In the lab, bulk Hf3N4 (I-43d) shows a band gap of 1.8 eV (at an unstated temperature, by x-ray absorption and emission). Calculations on a (11-20)-oriented surface of Hf3N4 (space group R-3m) (8.5-Å-thick slab) with HSE12 yield a calculated lowest direct band-gap energy E_dir of 2.003 eV.

With PBEsol, we obtain for a (010)-oriented surface of Ge2Si5C (space group Cm) (7.3-Å-thick slab) a calculated lowest direct band-gap energy E_dir of 0.444 eV.